{"formula": "langasite-type Ca3Ga3TaSi2O14", "xc": "LDA", "length of lattice vector a [Å]": 7.982, "cell parameter along the c axis [Å]": 4.920, "experimental value": "a = 8.098, c = 4.977 Å (single crystal, 100 K, single-crystal X-ray diffraction)"}
{"formula": "B2 ScRu", "sg": "Pm-3m", "xc": "BLYP", "mean atomic volume [A^3/atom]": 17.2, "experimental value": "volume 16.43 Å³/atom (diffraction)"}
{"formula": "IrSe2", "sg": "Pnma", "xc": "GGA-PBEsol", "length of lattice vector a [Å]": 20.914, "unit cell dimension b [Å]": 3.760, "experimental value": "a = 20.94, b = 3.74, c = 5.93 Å (diffraction, on the paper's own axes)"}
{"formula": "RbAg2SbS4", "sg": "P3221, no. 154", "xc": "HSE", "calculated direct band gap [eV]": 1.96}
{"formula": "NaSb", "sg": "P21/c, no. 14", "xc": "r²SCAN+rVV10", "mean atomic volume [A^3/atom]": 29.2, "experimental value": "volume 29.80 Å³/atom (diffraction)"}
{"formula": "gamma-Ag2WO4", "sg": "Fd-3m", "xc": "r²SCAN+rVV10", "length of lattice vector a [Å]": 9.286, "experimental value": "a = 9.35 Å (powder)"}
{"formula": "Fe2As", "sg": "P4/nmm, no. 129", "xc": "LDA", "length of lattice vector a [Å]": 3.510, "cell parameter along the c axis [Å]": 5.712, "experimental value": "a = 3.63, c = 5.97 Å (Cu2Sb type)"}
{"formula": "half-Heusler TiCoSn", "xc": "HSEsol", "enthalpy of formation [eV per atom]": -0.27}
{"formula": "Heusler Mn2VAl", "sg": "Fm-3m", "xc": "LDA", "mean atomic volume [A^3/atom]": 11.4}
{"formula": "V5Si3", "sg": "I4/mcm, no. 140", "xc": "revPBE", "mean atomic volume [A^3/atom]": 13.2, "experimental value": "volume 13.21 Å³/atom (diffraction)"}
{"formula": "rock-salt NaBr", "sg": "Fm-3m, no. 225", "xc": "vdW-DF3-opt2", "remark": "without LO-TO splitting", "highest phonon wavenumber at q = 0 (without LO–TO splitting) [cm⁻¹]": 143, "experimental value": "NaBr (Fm-3m): highest zone-centre phonon 135 cm⁻¹ (film, far-infrared transmission)"}
{"formula": "Tl3CuNb2Se12", "sg": "P21/c, no. 14", "xc": "HSE06+D3", "remark": "D3 may have made this false", "enthalpy of formation [eV per atom]": -0.49}
{"formula": "Bi2Ge3O9", "sg": "P63/m, no. 176", "xc": "HSE06+D3, on the crystal relaxed again in that", "K0 [GPa]": 53}
{"formula": "K3CdB5O10", "sg": "P21/c, no. 14", "xc": "r²SCAN+rVV10", "remark": "it relaxed far from the starting structure", "enthalpy of formation [eV per atom]": -2.44}
{"formula": "kagome-staircase Ni3V2O8", "xc": "r²SCANh", "length of lattice vector a [Å]": 5.887, "unit cell dimension b [Å]": 11.353, "cell parameter along the c axis [Å]": 8.194, "experimental value": "a = 5.928, b = 11.384, c = 8.241 Å (orthorhombic kagome staircase, 300 K, Cmca setting, powder XRD, on the paper's own axes)"}
{"formula": "NaB15", "sg": "Imma, no. 74", "xc": "BEEF-vdW", "length of lattice vector a [Å]": 5.848, "unit cell dimension b [Å]": 10.293, "cell parameter along the c axis [Å]": 8.439, "experimental value": "a = 5.847, b = 10.298, c = 8.415 Å (diffraction, on the paper's own axes)"}